First-principles data

| Compound | Symmetry | Case | Functional | Volume [Å^3/atom] | lab value |
|---|---|---|---|---|---|
| ZnMn2CrO6 | R3, No. 146 | - | DFT (PBEsol) | 9.5 | - |
| Al5Te6 | C2/m, No. 12 | - | r2SCAN meta-GGA | 26.1 | - |
| Lu2Cu2SrPbS6 | Amm2, No. 38 | uniaxial [100] strain of -0.75% | r2SCAN meta-GGA | 20.9 | - |
| niobium disilicide | P6/mmm, No. 191 | - | r2SCAN meta-GGA | 14.5 | NbSi2 (P6222): volume = 14.60 Å³/atom (diffraction) |
| B2 NiGa | Pm-3m, No. 221 | - | DFT-LDA | 11.6 | volume = 12.02 Å³/atom (diffraction) |
| C14H16Sb2S6 | P-1, No. 2 | under 4 GPa | r²SCAN+D3(BJ) | 10.3 | - |
| TaC2 | P6/mmm | - | SCAN | 9.1 | - |
| In3BN2P2 | P3m1, No. 156 | under 1.5 GPa | r2SCAN meta-GGA | 16.8 | - |
| YScN2 | C2/m | - | MACE-MPA-0 (machine-learned potential) | 13.2 | - |
| LiLa2RuO6 | P21/c | - | r2SCAN meta-GGA | 12.3 | volume = 12.20 Å³/atom (diffraction) |
| InGeTe3 | R-3, No. 148 | - | HSE06+D3 | 32.1 | - |
| Ca4AgAu2Bi | R-3m | - | HSE06 hybrid DFT | 27.1 | - |
| Ti4TaC5 | I4/m, No. 87 | under 5 GPa | r2SCAN meta-GGA | 10.2 | - |
| mercurous iodide | I4/mmm, No. 139 | - | rev-vdW-DF2 | 35.6 | volume = 34.92 Å³/atom (150 K, diffraction) |
| In4AlSb5 | Cm | - | r2SCAN meta-GGA | 34.0 | - |
| AlW4 | I4/m, No. 87 | - | HISS | 15.4 | - |